Al₃Co (Pm3̄m) by PBE → B_0 127 GPa
Cd4Se3S (P-43m) by Stillinger-Weber (force field) → formation energy referenced to the F4̄3m phases of CdS and CdSe 3.546 meV per atom
H₂CdGeO₄ (Pm), neutral H vacancy (V_H) (site 2 of 2), 32 atoms per supercell by PBEsol → average outward displacement of the defect's nearest neighbors 0.109 angstrom, max. displacement of host atoms 0.196 angstrom
ordered PtS₀.₄Se₁.₆ (P1), Pt-site Cr (Cr_Pt) (site 1 of 5), 1 out of 10 by PET-OMat-S (machine-learned potential) (remark: doubtful: it includes the strain energy of another functional's geometry) → substitution energy 0.0 eV
CdI2-type ferrous iodide, Fe-site In (In_Fe), 1 out of 8 by rev-vdW-DF2 → density of states N(E) averaged over approximately E_F ± 0.4 eV 0.911 states/eV per atom, spin polarization around the Fermi energy -11.00 %, net magnetic moment of the simulation cell (spin only) 4.58 μB, highest spin magnetic moment among all atomic sites 3.340 μB
Hg₆SSe₂Te₃ (P3m1), neutral Hg on the Se site (Hg_Se) (site 2 of 2), 36-atom host supercell, chemical potentials taken from the elemental phases by WC (remark: doubtful: it includes the strain energy of another functional's geometry) → E_form 2.8 eV
SnPbS₂, (110) thin film, t_film ≈ 12 Å, surface ∥ parent {100}_cubic by LDA → VBM depth below vacuum 4.4 eV
Zr₂V₂S₃Se₅, free-standing 2D crystal by LDA (remark: doubtful: it includes the strain energy of another functional's geometry) → heat of formation -1.1 eV atom⁻¹
Pt2Si3C3Sn2 (P3m1), B substituting for C (next to 1 Si), 1 in 12 by r²SCAN → substitution energy 0.6 eV
4H-SiC (P63mc), (10-10) surface, 5.4 Å film, hydrogen-capped by BLYP (remark: doubtful: it includes the strain energy of another functional's geometry) → surface formation energy with respect to the bulk and H₂ molecules -0.227 J m-2
Cu3Au-type Mg₃In by PBEsol → density of states N(E) averaged over approximately E_F ± 0.4 eV 0.403 states/eV per atom
Hg₂Zn₄Se₃Te₃ (P3m1), Te-site Bi (Bi_Te) (site 2 of 3), 1 out of 9 by PBEsol → lattice constant a 4.216 angstrom, c-axis lattice parameter 21.16 angstrom, average distance from the impurity site to the 4 nearest atoms 2.656 angstrom, ΔV/V (per-atom volumes) -0.001 %
monoclinic GeAs (C2/m), sheet, 2 layers by HSE06@PBE → theoretical E_g (direct) 1.610 eV; vs experiment: bulk GeAs (monoclinic layered, C2/m): band gap 0.8 eV (single crystal, 77 K, scanning tunnelling spectroscopy)
LiNbO3-type magnesium metasilicate by HSE06 → theoretical E_g (direct) 6.882 eV; vs experiment: MgSiO3 (enstatite, Pbca): band gap 8.8 eV (300 K, normal-incidence specular reflectance)
YScIn₂N₄ (C2/m), (010) surface, t_film = 5.0 Å by PET-OMAD-S (machine-learned potential) → surface energy 2.1 J m-2
SnS (Pnma), (010) surface, 6.0 Å film by PBE0@PBE → electron affinity 3.8 eV; vs experiment: SnS (Pnma): electron affinity 3.65 eV (single crystal, 300 K, XPS and IPES)
Al2PAs (Pm), neutral P vacancy (site 1 of 3), 24-atom cell, from the pure elements by PBEsol → E_form 3.9 eV
PdNb2S6 (C2/m), sheet, 2 layers by r²SCAN → WF 5.7 eV
Li₂TaNbO₆ (R3), Li-site Cd (Cd_Li) (site 2 of 2), 1 out of 8 by r²SCAN (remark: doubtful: it includes the strain energy of another functional's geometry) → substitution energy 3.9 eV
AlBNP (P3m1), (11-20) surface, 6.3 Å film by r²SCAN → VBM depth below vacuum 5.4 eV
Ti₂PtNiGe₂ (R3m), (112̄0) surface, t_film = 8.1 Å by LDA (remark: doubtful: the gap is so narrow that the bands may be crossed or inverted) → theoretical electronic band gap 0.1 eV
B2 AlCo (Pm3̄m) by optB88-vdW (remark: doubtful: the cell and its end members may not have kept one structure) → mixing energy relative to Al and Co in the Fm3̄m structure -638.4 meV per atom
BaLaGaO₄ (I4mm) by PBE0@PBE → theoretical largest E_g near the Fermi energy 5.614 eV, theoretical occupied-unoccupied gap 5.614 eV
indium tribromide (InBr₃) (C2/m), free-standing 2D crystal, thickness of 2 layers by LDA → electron affinity 4.5 eV